First-principles data

We ran r2SCANh on cubic scandia in #206 and found that its elastic tensor component C33 is 295 GPa, its elastic tensor component C44 is 95.4 GPa and its elastic tensor component C66 is 95.4 GPa.
When sanmartinite (zinc tungstate) is calculated with SCAN, the elastic tensor component C33 is 304 GPa, the elastic tensor component C44 is 66.8 GPa and the elastic tensor component C66 is 22.5 GPa.
We ran r2SCAN+D3 on rock-salt RbCl in Fm-3m and found that its elastic tensor component C33 is 44.8 GPa, its elastic tensor component C44 is 4.5 GPa and its elastic tensor component C66 is 4.5 GPa. When it is measured, the C44 is 4.93 GPa (NaCl structure, single crystal, 4.2 K, adiabatic).
When sillenite-type Bi12O20Ti is calculated with revPBE, the elastic tensor component C33 is 83.3 GPa, the elastic tensor component C44 is 10.2 GPa and the elastic tensor component C66 is 10.2 GPa. When Bi12O20Ti (I23) is measured, the C44 is 25 GPa (295 K, piezoelectric resonance).
We ran PBE+D3 on O12P3RbTi2 in #167 and found that its elastic tensor component C33 is 222 GPa, its elastic tensor component C44 is 79.8 GPa and its elastic tensor component C66 is 48.2 GPa.
We ran PBE+U on NaO6Si2V pyroxene and found that its elastic tensor component C33 is 258 GPa, its elastic tensor component C44 is 62.3 GPa and its elastic tensor component C66 is 88.0 GPa.
We ran RPBE on delafossite palladium cobaltate in #166 and found that its elastic tensor component C33 is 456 GPa, its elastic tensor component C44 is 55.9 GPa and its elastic tensor component C66 is 88.7 GPa.
When PrFe4P12 in Im-3 is calculated with B3LYP, the elastic tensor component C33 is 300 GPa, the elastic tensor component C44 is 116 GPa and the elastic tensor component C66 is 116 GPa.
We ran rev-vdW-DF2 on scheelite-type BaWO4 in I41/a and found that its elastic tensor component C33 is 83.5 GPa, its elastic tensor component C44 is 28.2 GPa and its elastic tensor component C66 is 36.3 GPa.
We ran r2SCAN0 on holmium manganite (HoMnO3) in #185 and found that its elastic tensor component C33 is 366 GPa, its elastic tensor component C44 is 114 GPa and its elastic tensor component C66 is 64.9 GPa.
We ran vdW-DF2 on 211 MAX phase vanadium aluminum carbide and found that its elastic tensor component C33 is 290 GPa, its elastic tensor component C44 is 132 GPa and its elastic tensor component C66 is 112 GPa.
When Cd2SiO4 in Fddd is calculated with PBE0, the elastic tensor component C33 is 287 GPa, the elastic tensor component C44 is 25.3 GPa and the elastic tensor component C66 is 40.8 GPa.
When indium vanadate (InVO4) in #63 is calculated with PBE+U, the elastic tensor component C33 is 131 GPa, the elastic tensor component C44 is 43.2 GPa and the elastic tensor component C66 is 33.7 GPa.
When FeAl2O4 in Fd-3m is calculated with AM05, the elastic tensor component C33 is 266 GPa, the elastic tensor component C44 is 104 GPa and the elastic tensor component C66 is 104 GPa. In experiments on FeAl2O4 (Fd-3m), the C44 is 133.5 GPa (hercynite, spinel, single crystal, 298 K).
We ran BLYP on szomolnokite (FeSO4·H2O) and found that its elastic tensor component C33 is 58.2 GPa, its elastic tensor component C44 is 20.7 GPa and its elastic tensor component C66 is 30.2 GPa.
We ran PBE+U on niobium iron antimonide (NbFeSb) in #216 and found that its elastic tensor component C33 is 316 GPa, its elastic tensor component C44 is 67.3 GPa and its elastic tensor component C66 is 67.3 GPa.